{"compound": "BGaAs2", "space_group": "P-4m2", "method": "HSE", "computed Eg [eV]": 1.03}
{"compound": "tetragonal lead titanate", "space_group": "P4mm", "system": "under biaxial strain of -1% in the (001) plane", "method": "r²SCAN", "direction-averaged hole mass mh (harmonic mean) [m_0]": 0.516, "strain energy Es [meV atom⁻¹]": 0.919, "mean in-plane stress (negative in compression) [GPa]": -1.100}
{"compound": "B2 MgTl", "space_group": "Pm-3m", "method": "GGA-PBEsol", "lattice parameter along the a axis [Å]": 3.617, "ρ_calc [g cm⁻³]": 8.022, "mean distance to the closest neighbouring atom [Å]": 3.133, "experiment": "a = 3.63 Å (CsCl type)"}
{"compound": "Ag", "space_group": "Fm-3m", "method": "GGA-PBEsol", "average Fermi velocity [10⁵ m/s]": 14.12, "VRH shear modulus G [GPa]": 35.68, "Young's modulus (Voigt–Reuss–Hill average) [GPa]": 97.38, "single-crystal elastic constant C11 [GPa]": 145.2, "single-crystal elastic constant C12 [GPa]": 107.2, "single-crystal elastic constant C44 [GPa]": 54.32, "experiment": "shear modulus 30.3 GPa (293 K, isotropic aggregate), Young's modulus 79 GPa (polycrystal, 291 K, worked, static or longitudinal vibrations), C11 129.8 GPa (fcc, single crystal, 100 K), C12 93 GPa (single crystal, 300 K), C44 46.1 GPa"}
{"compound": "antifluorite sodium selenide", "space_group": "Fm-3m", "method": "DFT-LDA", "V/N [Å^3/atom]": 24.5, "experiment": "volume 26.31 Å³/atom (diffraction)"}
{"compound": "Ag3In intermetallic", "space_group": "P-3m1", "method": "r²SCAN", "average DOS within approximately ±0.2 eV of the Fermi level [states/eV per atom]": 0.292, "average Fermi velocity [10⁵ m/s]": 11.27}
{"compound": "Al4AsBi3", "space_group": "P-4m2", "method": "GGA-PBEsol", "B0 [GPa]": 48}
{"compound": "titanium indium nitride TiInN2", "space_group": "P4/nmm", "system": "2/2 superlattice", "method": "GGA-PBE", "average DOS within approximately ±0.4 eV of the Fermi level [states/eV per atom]": 0.268}
{"compound": "NaTl-type LiGa", "method": "MACE-MPA-0 (machine-learned potential)", "remark": "without LO-TO splitting", "ω_max(Γ) [cm⁻¹]": 338}
{"compound": "InGaAlN3", "space_group": "P3m1", "method": "GW (G0W0 from PBE)", "computed Eg [eV]": 1.68}
{"compound": "zinc-blende GaAs", "space_group": "F-43m", "system": "-1.5% biaxial strain in the (001) plane", "method": "GGA-PBEsol", "vL (polycrystal) [km/s]": 4.976, "transverse wave speed cT in a polycrystalline solid [km/s]": 2.842, "Debye temperature from elastic constants [K]": 333.9, "experiment": "unstrained GaAs (F-43m): longitudinal speed of sound 5.24 km/s, transverse speed of sound 3.35 km/s (single crystal, 300 K, piezoelectrically active shear mode); unstrained GaAs (zincblende, F-43m): Debye temperature 344 K (300 K)"}
{"compound": "boron nitride (BN)", "space_group": "Fmm2", "system": "under biaxial strain of -3% in the (010) plane", "method": "rev-vdW-DF2", "strain energy Es [meV atom⁻¹]": 58.26, "mean in-plane stress (negative in compression) [GPa]": -37.13}